{"formula": "GeHfO4", "sg": "Cmmm", "lab value": "GeHfO4 (I41/a): bulk modulus = 242 GPa", "xc": "GGA-PBE", "B0 [GPa]": 208}
{"formula": "Ba2LaNbO6", "sg": "Fm-3m", "xc": "MACE-MPA-0 (machine-learned potential)", "G_VRH [GPa]": 35.40, "modulus of elasticity (Hill average) [GPa]": 96.85, "C11 [GPa]": 224.9, "C12 [GPa]": 71.21, "C44 [GPa]": 19.81, "ν (Hill average)": 0.368}
{"formula": "ZB indium(III) arsenide", "case": "(110) biaxial strain, ε = +1%", "lab value": "unstrained InAs (cubic, F-43m): band gap = 0.36 eV (300 K)", "xc": "WC", "calculated E_gap [eV]": 0.0}
{"formula": "Mg2LaTaO6", "sg": "R-3", "xc": "GGA-PBE", "density [g cm⁻³]": 5.876, "mean nearest-neighbour (NN) spacing [Å]": 2.061, "unit cell dimension a [Å]": 5.614, "unit-cell parameter c [Å]": 14.43, "average distance from the Mg site to its 3 nearest neighbors [Å]": 2.037}
{"formula": "TiSn3S4Se4", "sg": "C2/m", "xc": "WC", "near-Fermi-level density of states (DOS, window half-width ≈ 0.4 eV) [states/eV per atom]": 0.315}
{"formula": "strontium digallide (SrGa2)", "sg": "P6/mmm", "xc": "GGA-PBEsol", "enthalpy of formation [eV per atom]": -0.5}
{"formula": "Na6S5O", "sg": "P31m", "case": "+2.4% biaxial strain in the (0001) plane", "xc": "GGA-PBEsol", "strain-induced change in total energy [meV atom⁻¹]": 4.631, "⟨σ∥⟩ (tension positive) [GPa]": 1.415}
{"formula": "Ge2SiN4", "sg": "I-42d", "xc": "GGA-PBE", "unit cell dimension a [Å]": 6.790, "unit-cell parameter c [Å]": 6.663, "density [g cm⁻³]": 4.959, "mean nearest-neighbour (NN) spacing [Å]": 1.785}
{"formula": "silver(I) bromide (AgBr)", "case": "2D sheet", "xc": "HSE06", "electron affinity [eV]": 4.1}
{"formula": "YSc6InN8", "sg": "Cmmm", "xc": "GGA-PBE", "unit cell dimension a [Å]": 6.491, "unit-cell parameter b [Å]": 9.220, "unit-cell parameter c [Å]": 6.494, "density [g cm⁻³]": 5.003, "mean nearest-neighbour (NN) spacing [Å]": 2.263, "min. Sc–1NN distance [Å]": 2.204}
{"formula": "Al3PAs2", "sg": "P3m1", "xc": "AM05", "electron band mass [mₑ]": 0.32}
{"formula": "WHfS4", "sg": "P-6m2", "xc": "PBE+D3(BJ)", "remark": "doubtful", "near-Fermi-level density of states (DOS, window half-width ≈ 0.2 eV) [states/eV per atom]": 0.152}
{"formula": "Ac2ZnSn", "sg": "Fm-3m", "xc": "r²SCAN", "near-Fermi-level density of states (DOS, window half-width ≈ 0.2 eV) [states/eV per atom]": 0.777, "mean Fermi velocity ⟨vF⟩ [10⁵ m/s]": 4.053}
{"formula": "LaY2LuO6", "sg": "Pm", "xc": "GGA-PBEsol", "remark": "doubtful", "hole effective mass (harmonic mean over directions) [mₑ]": 1.074}
{"formula": "Hf2Si3C5", "sg": "P3m1", "case": "(11-20) biaxial strain, ε = +3%", "xc": "GLLB-SC", "calculated E_gap [eV]": 1.8}
{"formula": "GaAlO3", "sg": "R-3", "case": "R-3 ordered phase, 25% dissimilar pairs", "xc": "optB88-vdW", "remark": "doubtful: it includes the strain energy of another functional's geometry", "energy relative to the ordered R3c structure [meV atom⁻¹]": -0.340}
{"formula": "Al2AsSb", "sg": "R3m", "case": "(10-10) biaxial strain, ε = +1.6%", "xc": "MACE-MPA-0+D3(BJ) (machine-learned potential)", "remark": "without LO-TO splitting", "highest phonon wavenumber at q = 0 (without LO–TO splitting) [cm⁻¹]": 338}
{"formula": "TaGe2Sb", "sg": "R3m", "xc": "MACE-MPA-0 (machine-learned potential)", "remark": "doubtful: it relaxed to a cell whose proportions differ from the given one's by over 8%", "G_VRH [GPa]": 9.29, "modulus of elasticity (Hill average) [GPa]": 26.44, "C11 [GPa]": 80.61, "C12 [GPa]": 45.63, "C13 [GPa]": 52.07, "C33 [GPa]": 58.38}
{"formula": "TiSiO4", "sg": "F-43m", "xc": "HSE03", "calculated Eg^dir [eV]": 5.670}
{"formula": "Sn3PbTe4", "sg": "Pm-3m", "xc": "GGA-PBEsol", "volume [Å3/atom]": 33}
{"formula": "ZnSnO2", "sg": "Pm", "xc": "PBE+D3(BJ)", "average distance from the Zn site to its 4 nearest neighbors [Å]": 2.065}
{"formula": "barium monogermanide (BaGe)", "sg": "Cmcm", "lab value": "volume = 32.45 Å³/atom (diffraction)", "xc": "GGA-PBE", "volume [Å3/atom]": 34}
{"formula": "Sn2GeSiO8", "sg": "I-4", "case": "(100) biaxial strain, ε = +1.5%", "xc": "PBEsol+D3", "electron band mass [mₑ]": 0.19}
{"formula": "LaTiAl2O6", "sg": "R32", "xc": "r²SCAN", "enthalpy of formation [eV per atom]": -3.2}
{"formula": "zirconium titanate (ZrTiO4)", "sg": "Cmmm", "case": "(100) biaxial strain, ε = +1.6%", "xc": "GGA-PBE", "volume [Å3/atom]": 12}
{"formula": "Hg3STe2", "sg": "P-3m1", "xc": "r2SCAN+D3(BJ)", "near-Fermi-level density of states (DOS, window half-width ≈ 0.2 eV) [states/eV per atom]": 0.438}
{"formula": "K2MnF4", "sg": "I4/mmm", "lab value": "ordered moment = 4.54 μB (K2NiF4 type, single crystal, for Mn, 4.2 K, neutron scattering)", "xc": "LDA", "maximum local spin moment [Bohr magnetons]": 4.843}
{"formula": "MnCo7", "sg": "Cmm2", "xc": "MEAM (force field)", "volume [Å3/atom]": 11}
{"formula": "caesium bismuthide (Cs3Bi)", "sg": "Fm-3m", "xc": "LDA", "enthalpy of formation [eV per atom]": -0.5}
{"formula": "FeCo2Si", "sg": "Fm-3m", "case": "-0.5% biaxial strain in the (001) plane", "lab value": "unstrained FeCo2Si (L2_1 full Heusler, Fm-3m): ordered moment = 2.6 μB (for Fe, 300 K, XMCD at L2)", "xc": "PW91", "mean Fermi velocity ⟨vF⟩ [10⁵ m/s]": 2.432, "maximum local spin moment [Bohr magnetons]": 2.636}
{"formula": "cubic perovskite caesium lead iodide", "case": "under an applied pressure of 2 GPa", "xc": "HSE06@PBE", "calculated E_gap [eV]": 1.4}
{"formula": "NbMoN2", "sg": "R-3m", "xc": "WC", "near-Fermi-level density of states (DOS, window half-width ≈ 0.2 eV) [states/eV per atom]": 0.653, "mean Fermi velocity ⟨vF⟩ [10⁵ m/s]": 5.438}